Computed values

| Formula | Symmetry | System | Functional | Remark | Result | lab value |
|---|---|---|---|---|---|---|
| Ag1 Zn1 Zr1 | P4/nmm | - | HSE06 | - | calculated energy band gap 0.00 eV | - |
| SrLaFe2O6 | Fm-3m | - | PBEsol | - | V/N 10.9 Å^3/atom | - |
| Al1 Br1 I2 | P-1 | - | HSE06+D3 | - | lowest zone-center optical phonon frequency (negative if imaginary) 15.84 cm^-1 | - |
| Cu2Sb-type MnAlGe | P4/nmm | +2% uniaxial strain along [001] | r²SCAN+rVV10 | - | V/N 14.9 Å^3/atom | unstrained MnAlGe (P4/nmm): volume 15.15 Å³/atom (diffraction) |
| NaCl-type AlP | - | - | HSE06 | doubtful: it includes the strain energy of another functional's geometry | relative energy vs. the sphalerite-type polymorph 363.6 meV atom⁻¹ | - |
| In1 Mn4 Nb1 | F-43m | - | WC | - | density of states N(E) averaged over approximately E_F ± 0.2 eV 1.268 states/eV per atom; spin polarization ratio near the Fermi energy -13.79 %; largest single-site spin moment (m_max) 2.321 μ_B | - |
| RhNiCuSi | F-43m | - | r2SCAN | - | density 8.990 g/cm^3; mean NN distance 2.477 Å; a 5.719 Å; mean Si-site bond distance (CN = 8) 2.477 Å | - |
| La2 Ni1 Pd1 | P4/mmm | - | r2SCAN | - | calculated energy band gap 0.00 eV | - |
| As1 Br2 I1 Sr3 | P4/mmm | - | HSEsol | - | Debye temperature Θ_D from the average sound velocity 218.8 K | - |
| Al8 Ni3 Pt1 | Pm-3m | - | SevenNet-0 (machine-learned potential) | - | bulk modulus B 115 GPa | - |
| W2IrRu | Cmmm | - | HSE06 | - | density of states N(E) averaged over approximately E_F ± 0.2 eV 0.533 states/eV per atom; average band velocity magnitude at E_F 7.707 10⁵ m/s | - |
| Cu1 Sc1 Te2 | P-421m | - | r²SCAN+D3(BJ) | doubtful | static dielectric constant ε_0 23.3 | - |